Calculated properties

chalcopyrite CuBSe2 [I-42d, No. 122], uniaxial [110] strain of -3% / DFT (PBEsol) (remark: without LO-TO splitting) / top optical phonon: 598 cm-1
Ga4As2BiP [I-4, No. 82] / DFT (r2SCAN) (remark: without LO-TO splitting) / top optical phonon: 329 cm-1
Ba2Cu [I4/mmm], on the lattice of Ba2Ag / rev-vdW-DF2 (remark: without LO-TO splitting) / top optical phonon: 92 cm-1
Ba3AsCl3 [Pm-3m, No. 221] / N12 (remark: without LO-TO splitting) / top optical phonon: 148 cm-1
CaGaAlSe2S2 [P2_1, No. 4], (010) in-plane biaxial strain of +1.6%, no out-of-plane cell relaxation / DFT (PBEsol) (remark: without LO-TO splitting) / top optical phonon: 432 cm-1
Tl3TeBr [C2/m, No. 12], -3% equibiaxial strain in (100) / hybrid DFT (HSE06) (remark: without LO-TO splitting) / top optical phonon: 104 cm-1
Fr2NaTlF6 [Fm-3m, No. 225] / PET-MAD-S 1.6 (machine-learned potential) (remark: without LO-TO splitting) / top optical phonon: 438 cm-1
β-zirconium monosilicide [Cmcm, No. 63], uniaxial [010] strain of -1.2% / DFT (PBEsol) (remark: without LO-TO splitting) / top optical phonon: 409 cm-1
Sc3Pt2Zn [P4/mmm, No. 123] / PET-OMat-S (machine-learned potential) (remark: without LO-TO splitting) / top optical phonon: 265 cm-1
AlB2-type zirconium diboride, uniaxial [1-100] strain of -2.4% / DFT-LDA (remark: without LO-TO splitting) / top optical phonon: 867 cm-1
TiRu2Ni [P4/mmm] / hybrid DFT (HSE06) (remark: without LO-TO splitting) / top optical phonon: 255 cm-1
ordered Cd0.25Zn0.75S0.5Se0.5 [Amm2, No. 38], at the lattice parameters of MgZn3S2Se2 / DFT (r2SCAN) (remark: without LO-TO splitting) / top optical phonon: 315 cm-1
Ge2Sn4SiC [Amm2, No. 38] / PET-MAD-S 1.6 (machine-learned potential) (remark: without LO-TO splitting) / top optical phonon: 516 cm-1
SrAuCuSi2 [I-4m2, No. 119], uniaxial [001] strain of -1.6% / DFT (r2SCAN) (remark: without LO-TO splitting) / top optical phonon: 381 cm-1
Fe2Co3Ni [C2/m] / PET-OMat-S (machine-learned potential) (remark: without LO-TO splitting) / top optical phonon: 274 cm-1
CsAlTe2 [I4/mcm, No. 140] / PET-MAD-S 1.6 (machine-learned potential) (remark: without LO-TO splitting) / top optical phonon: 347 cm-1
BTO [R-3, No. 148] / DFT (PBEsol) (remark: without LO-TO splitting) / top optical phonon: 681 cm-1; vs experiment: BaTiO3 (tetragonal perovskite, P4mm): highest zone-centre phonon 520 cm⁻¹ (powder, 300 K, Raman spectroscopy)
LaPdGe2Si [I4mm, No. 107], +1% equibiaxial strain in (100) / MACE-MPA-0 (machine-learned potential) (remark: without LO-TO splitting) / top optical phonon: 296 cm-1
LaPdIn2Si [Imm2, No. 44] / DFT (PBEsol) (remark: without LO-TO splitting) / top optical phonon: 328 cm-1
rhombohedral Bi [R-3m], -1.5% uniaxial strain along [1-100] / DFT (r2SCAN) (remark: without LO-TO splitting) / top optical phonon: 115 cm-1; vs experiment: unstrained Bi (rhombohedral, R-3m): highest zone-centre phonon 100 cm⁻¹ (inelastic neutron scattering)
Rb2AuCuS2 [C2/m, No. 12] / DFT (PBEsol) (remark: without LO-TO splitting) / top optical phonon: 404 cm-1
CrB3 [R-3m, No. 166] / PET-OMat-S (machine-learned potential) (remark: without LO-TO splitting) / top optical phonon: 960 cm-1
ordered Cs0.5Rb0.5TlHgS2 [P2, No. 3], (001) in-plane biaxial strain of +1%, no out-of-plane cell relaxation / DFT (r2SCAN) (remark: without LO-TO splitting) / top optical phonon: 354 cm-1
Na2ScO6Br [R-3, No. 148] / DFT (PBEsol) (remark: without LO-TO splitting) / top optical phonon: 731 cm-1